With MACE-MPA-0 (machine-learned potential), we obtain for tetragonal Ge1 Nb1 O8 Si1 Y1 [I4̄m2, #119] a mean atomic volume of 12.0 Å³ per atom.

Calculations on monoclinic Ge2 Si2 Ti3 W1 [Pm, #6] (-2.4% biaxial strain in the (001) plane) with PET-OMat-S (machine-learned potential) yield a mean atomic volume of 15.0 Å³ per atom.

In experiments on Al (Fm-3m), the volume is 16.41 Å³/atom (diffraction). With r²SCAN, we obtain for aluminum (Al) a mean atomic volume of 15.9 Å³ per atom.

With CHGNet 0.3.0+D3(BJ) (machine-learned potential), we obtain for trigonal Hf2 S1 Se3 [P3̄m1, #164] (-1% biaxial strain in the (0001) plane) a mean atomic volume of 22.9 Å³ per atom.

With r2SCAN+D3(BJ), we obtain for monoclinic Hf3 Se8 Zr1 [C2/m, #12] (-2% biaxial strain in the (100) plane) a mean atomic volume of 24.4 Å³ per atom.

With SevenNet-0 (machine-learned potential), we obtain for rhombohedral Co1 Ni4 Si10 [R3̄m, #166] (-0.75% uniaxial strain along [0001]) a mean atomic volume of 13.3 Å³ per atom.

Calculations on RuNi2AgAl4 [R-3m] (+1.2% biaxial strain in the (0001) plane) with GGA-PBE yield a mean atomic volume of 13.8 Å³ per atom.

With GGA-PBE, we obtain for orthorhombic N4 Ti3 Zr1 [Cmmm, #65] a mean atomic volume of 10.3 Å³ per atom.